Calculated properties

Compound	Symmetry	System	experimental value	Functional	Remark	Result
SiC	Imm2	biaxial ε_∥ = -0.8%, (100) plane	unstrained SiC (3C, F-43m): smallest direct gap 6.0 eV (298 K)	GLLB-SC	-	theoretical E_g^dir 2.337 eV
Fe5CoAl3Si3	Imm2	-	-	MACE-MPA-0 (machine-learned potential)	-	Voigt–Reuss–Hill shear modulus 131.1 GPa; VRH-averaged elastic modulus E 334.9 GPa; maximum zone-centre phonon frequency ω_max of the modelled cell 384.5 cm⁻¹; ΔH_mix relative to Co2AlSi (Fm-3m) and Fe2AlSi (Fm-3m) -14.97 meV atom⁻¹; ν_H 0.277; polycrystalline longitudinal sound velocity 8.114 km/s
Na4BaP2	R-3m	-	-	r2SCAN meta-GGA	without LO-TO splitting	highest phonon wavenumber at q = 0 (without LO–TO splitting) 250 cm⁻¹
Li3Ti3Ir3SnSi2	Imm2	biaxial ε_∥ = +0.75%, (100) plane	-	GGA-PBEsol	without LO-TO splitting	highest phonon wavenumber at q = 0 (without LO–TO splitting) 483 cm⁻¹
ordered BaSn0.5Ge0.5	Amm2	biaxial ε_∥ = +0.75%, (001) plane	-	r2SCAN meta-GGA	-	min. optical phonon freq. at Γ (imag. as negative) 65.22 cm⁻¹
GaTaO4	Cmmm	+3% uniaxial strain along [100], other dimensions held	unstrained GaTaO4 (P2/c): band gap 4.61 eV (powder, diffuse reflectance)	DD-r2SCANH	-	theoretical bandgap energy 3.99 eV
Lu2Co2Al	Immm	-	-	r2SCAN meta-GGA	-	enthalpy of formation -0.34 eV/atom
Cu2CdSiSe4	Pmn2_1	-1% [100] uniaxial strain	-	HSE06 hybrid DFT	-	average volume per atom 22.7 A^3/atom
ordered In0.2Al0.8P0.4Sb0.6	R3m	at 4 gigapascals	-	PET-OMat-S (machine-learned potential)	-	min. optical phonon freq. at Γ (imag. as negative) 32.53 cm⁻¹
C38-type MnAlGe	-	biaxial ε_∥ = +2%, (110) plane	unstrained MnAlGe (P4/nmm): volume 15.15 Å³/atom (diffraction)	MACE-MPA-0 (machine-learned potential)	-	average volume per atom 15.0 A^3/atom
Ti2RhCuAl2	P-6m2	-	-	GGA-PBEsol	-	enthalpy of formation -0.53 eV/atom
ordered InP0.125As0.375Sb0.5	R3m	-	-	r2SCAN meta-GGA	-	average volume per atom 31.4 A^3/atom
ordered In0.4Ga0.6As0.8P0.2	I-4m2	-	-	HSE06 hybrid DFT	doubtful: it includes the strain energy of another functional's geometry	enthalpy of formation -0.40 eV/atom
Al6N4PAs	P3m1	-	-	r2SCAN+D4	-	N(E) within ~0.4 eV of E_F 0.078 states/eV per atom
Mo2RhCo	Pmmm	+3.6% uniaxial strain along [001]	-	GGA-PBEsol	-	average volume per atom 13.7 A^3/atom
KTlTeSe4	Cm	-	-	HLE16	doubtful	harmonic average of the effective mass of holes over crystal directions 1.185 m_0
VSiC2	Pmn2_1	fixed WSiC2 cell	-	r2SCAN meta-GGA	-	net spin moment 0.24 μB per atom
ordered In0.25Ga0.5Al0.25Sb	Amm2	-	-	MACE-MPA-0 (machine-learned potential)	-	average volume per atom 31.3 A^3/atom
ScCuS2	P-42_1m	-	ScCuS2 (P3m1): volume 18.40 Å³/atom (diffraction)	MS1	-	average volume per atom 17.9 A^3/atom
Au3Cu5	Cmmm	biaxial ε_∥ = +2.4%, (001) plane	-	r2SCAN+SOC	-	N(E) within ~0.2 eV of E_F 0.255 states/eV per atom; E_strain 5.334 meV atom⁻¹; mean in-plane normal stress in the tension-positive convention 2.312 GPa
La2Pd2PBiO2	P4mm	-	-	GGA-PBEsol	without LO-TO splitting	highest phonon wavenumber at q = 0 (without LO–TO splitting) 381 cm⁻¹
TiRu7	Cmm2	-	-	GGA-PBEsol	-	Debye temperature from elastic wave velocities 535.5 K
Ca2SnO4	Pbam	+3% biaxial strain in the (001) plane	unstrained Ca2SnO4 (Pbam): volume 13.02 Å³/atom (diffraction)	AM05	-	average volume per atom 13.8 A^3/atom
SiH3I	Pmn2_1	at 4.5 gigapascals	SiH3I (P21/c) at ambient pressure: volume 19.59 Å³/atom (diffraction)	HSE06+D3	-	average volume per atom 14.6 A^3/atom